First-principles data

compound	symmetry	case	method	remark	result	experimental value
C$_{14}$H$_{10}$Br$_{4}$FeS$_{9}$	P$\bar{1}$	external pressure of 4 GPa	rVV10	without LO-TO splitting	highest phonon wavenumber at q = 0 (without LO–TO splitting) 3070 cm^-1	-
Mn-Au compound MnAu$_{2}$	C2/m	using the MnPd$_{2}$ cell parameters	DFT-PBEsol	-	density of states within about 0.2 eV of the Fermi energy 0.496 states/eV per atom; max. atomic spin moment m$_{s}$ 3.539 μ_B	unstrained MnAu2 (I4/mmm): ordered moment = 3.6 μB (powder, for Mn, 0 K, neutron diffraction)
Lu$_{2}$S$_{3}$ (lutetium sulfide)	Pnma	uniaxially strained by -2% along [001]	DFT-PBEsol	-	volume 19 Å³ per atom	-
aluminum molybdenum nitride (AlMoN$_{2}$)	Pmma	-	DFT-r2SCAN	-	density of states within about 0.2 eV of the Fermi energy 0.375 states/eV per atom	-
Nb-Ru-Mo compound Nb$_{4}$Ru$_{2}$Mo$_{3}$	P$\bar{3}$m1	-	DFT-PBEsol	-	density of states within about 0.2 eV of the Fermi energy 0.656 states/eV per atom	-
wurtzite GaP	P63mc	-	DFT (LDA)	-	volume 20 Å³ per atom	GaP (F-43m): volume = 20.24 Å³/atom (diffraction)
hexagonal lanthanum oxysulfide	P$\bar{3}$m1	(0001) biaxial strain, ε = +3%	MACE-MPA-0 (machine-learned potential)	-	volume 21 Å³ per atom	unstrained La2O2S (P-3m1): volume = 19.70 Å³/atom (diffraction)
barium lanthanum oxide (Ba$_{2}$La$_{2}$O$_{5}$)	P4/mmm	-	DFT-PBEsol	-	effective mass of electrons 0.41 mₑ	-
Au$_{2}$HgSiSe$_{4}$	Pmn2$_{1}$	-	PET-OMAD-S (machine-learned potential)	-	bulk elastic modulus 36 GPa	-
orthorhombic lutetium nickelate	-	+4.5% shear deformation between [010] and [100]	DFT-HSE06	-	density of states within about 0.4 eV of the Fermi energy 0.088 states/eV per atom; spin polarisation in the vicinity of the Fermi level 100 %; max. atomic spin moment m$_{s}$ 1.164 μ_B	LuNiO3 (Pnma): ordered moment = 1.4 μB (for Ni, the larger of two Ni sites' moments, at 2 K, by neutron diffraction, on a powder)
Ca2ZnGe2O7	P-421m	-	DFT-r2SCAN	doubtful	directional harmonic mean hole mass ⟨1/m$_{h}$*⟩⁻¹ 1.334 mₑ	-
Mo-Co-Cu compound Mo$_{3}$Co$_{3}$Cu	R3m	-	DFT-PBEsol	-	magnetization M 0.3 μ_B/atom	-
hafnium tin selenide (HfSn$_{4}$Se$_{10}$)	P$\bar{3}$m1	-	HSE06+D3	-	theoretical lowest direct bandgap 1.716 eV	-
Cu3P2	P42/nmc	-	DFT-PBEsol	-	density of states within about 0.4 eV of the Fermi energy 0.503 states/eV per atom	-
tungsten chromium platinum nitride (WCr$_{2}$PtN)	P4/mmm	-	PBEsol+DMFT	-	maximum dynamically screened moment of a d shell in the paramagnetic state 1.396 μ_B; maximum short-time (τ = 0) d-shell moment 2.448 μ_B; quasiparticle mass enhancement factor m*/m$_{b}$ 2.364	-
C19Cr2Fe3O19Sb2	P-1	-3% uniaxial strain along [010], other dimensions held	DFT (LDA)	-	theoretical lowest direct bandgap 1.653 eV	-